| Compound | Space group | Case | Method | Result | measured |
|---|---|---|---|---|---|
| sodium nickel fluoride | R3c, no. 161 | - | r²SCAN+U | largest atomic magnetic moment 1.74 μ_B; J<sub>s</sub> 0.00 T; energy gain of the FM state over the most stable alternative spin configuration -45 meV per magnetic atom | NaNiF3 (perovskite, Pnma): ordered moment = 2.2 μB (for Ni, neutron diffraction); NaNiF3 (phase not stated): saturation moment per atom = 0.0118 μB (in a saturating field, 77 K, weak ferromagnetic moment of canted antiferromagnet) |
| B3O4F | Cmc21 | - | evGW0 from r²SCAN | smallest direct gap from eigenvalue self-consistent GW0 11.99 eV | - |
| (H<sub>3</sub>O)<sub>2</sub>Sr(SO<sub>4</sub>)<sub>2</sub> | R-3, no. 148 | - | r²SCAN+rVV10 | D<sub>calc</sub> 2.90 g/cm^3; energy relative to the most stable decomposition products 4 meV atom⁻¹; cohesive energy 4.25 eV/atom | - |
| Ca<sub>4</sub>TiN<sub>4</sub> | P-1, no. 2 | no spin | GGA-PBE | cell volume per atom 16.2 Å³/atom | Ca4TiN4 (P-1): volume = 15.77 Å³/atom (diffraction) |
| Tl2NiPdF6 | P4/mmm | - | r²SCAN+U | D<sub>calc</sub> 7.71 g/cm^3; energy relative to the most stable decomposition products 8 meV atom⁻¹ | - |
| Fe<sub>3</sub>V<sub>3</sub>O<sub>10</sub> | P-1, no. 2 | - | r²SCAN+U | net magnetization 0.06 μ_B/atom | - |
| K<sub>2</sub>BaO<sub>2</sub> | P-3m1, no. 164 | - | r²SCAN+rVV10 | cell volume per atom 20.8 Å³/atom | - |
| Cu<sub>3</sub>VTe<sub>2</sub>Se<sub>2</sub> | Cmm2, no. 35 | - | r²SCAN | cell volume per atom 23.7 Å³/atom | - |
| zinc blende magnesium selenide | - | - | r²SCAN+rVV10 | D<sub>calc</sub> 3.29 g/cm^3; energy relative to the most stable decomposition products 24 meV atom⁻¹; cohesive energy 3.71 eV/atom | MgSe (phase not stated): density = 4.21 g/cm³, cohesive energy = 662 kJ/mol (heats of formation) |
| strontium polonide | Fm-3m, no. 225 | - | GGA-PBE | net magnetization 0.00 μ_B/atom | - |
| BeSiO<sub>3</sub> | R-3, no. 148 | - | HSE | calculated minimum direct energy gap 8.31 eV | - |
| MgHPO<sub>4</sub> | P2<sub>1</sub>, no. 4 | - | r²SCAN | cell volume per atom 9.8 Å³/atom | - |